Computed values

Formula, Space group, System, experimental value, Functional, Volume per atom [A^3/atom]
monoclinic BiNbTe4, P21/m, -, -, rev-vdW-DF2, 31
trigonal Ag5Cu2In5, P3m1, -, -, rev-vdW-DF2, 19
Mo2PtNi, P2/m, -, -, MACE-MPA-0 (machine-learned potential), 15
InGaSb2, P3m1, -, -, LAK, 34
HfTe2, P-3m1, at 6 GPa, -, PBE+D3(BJ), 25
CdZn2SSe2, P3m1, -, -, Stillinger-Weber (force field), 23
orthorhombic ordered CdS0.25Te0.5Se0.25, Pmm2, -, -, RPBE, 33
CuPt-ordered Ga2PAs, R3m, -, -, GGA-PBE, 22
orthorhombic ZnGeH6, Imma, -, -, PET-OMat-S (machine-learned potential), 13
tetragonal KBa4Sb3O, I4/mcm, (010)-plane biaxial strain: -1.5%, -, SevenNet-l3i5 (machine-learned potential), 37
trigonal Ti3Ta5C4, P3m1, uniaxial strain ∥ [0001]: -1.5%, -, PET-MAD-S 1.6 (machine-learned potential), 13
cubic TiNi5, F-43m, -, -, r2SCAN+rVV10, 11
Ni3Cu4, I4/mmm, -, -, EAM (force field), 12
tetragonal LuPb2NbO6, P4/mmm, -, -, MACE-MPA-0 (machine-learned potential), 15
trigonal CoNiSbI, P3m1, -, -, rev-vdW-DF2, 22
monoclinic Mo3ReS5Se3, Pm, (001)-plane biaxial strain: -0.75%, -, PBE+D3(BJ), 18
rhombohedral Al7P2As5, R3m, -, -, GGA-PBEsol, 22
GeBiGaSe4, I-4m2, -, -, GGA-PBEsol, 25
orthorhombic HfW3S4O4, Cmmm, -, -, GGA-PBE, 15
SnGe3O8, C2, -, -, GGA-PBEsol, 15
cubic V4CN3, Pm-3m, 7.5 GPa, -, revPBE, 9
rhombohedral ordered Sr0.5Ba0.5O, R-3m, 4 GPa, -, rigid-ion Morse (force field), 18
Li8WO6, R-3, +3% biaxial strain in the (0001) plane, -, GGA-PBEsol, 9
MgHgCd3S5, R3m, -, -, LDA, 24
hexagonal Ca2H3NO6, P-62m, -, -, r²SCAN, 10
monoclinic W2MoGe3Si3, Cm, uniaxial strain ∥ [001]: +1.5%, -, GGA-PBE, 15
Zn4WO7, F-43m, -, -, PET-MAD-S 1.6 (machine-learned potential), 13
clinopyroxene calcium magnesium metasilicate, -, (001)-plane biaxial strain: -1%, unstrained CaMgSi2O6 (C2/c): volume = 10.97 Å³/atom (diffraction), rigid-ion Morse (force field), 11
tetragonal SrCuSnO4, I4mm, -, -, GGA-PBEsol, 13
CaMn2Ge2, I4/mmm, -, volume = 18.92 Å³/atom (diffraction), MACE-MPA-0 (machine-learned potential), 18
orthorhombic silica, Pna21, (001)-plane biaxial strain: -1.5%, unstrained SiO2 (P3121): volume = 12.56 Å³/atom (diffraction), vdW-DF2, 14
hexagonal lanthanum oxide, P6/mmm, (0001)-plane biaxial strain: +2%, unstrained La2O3 (Ia-3): volume = 18.62 Å³/atom (diffraction), GGA-PBEsol, 23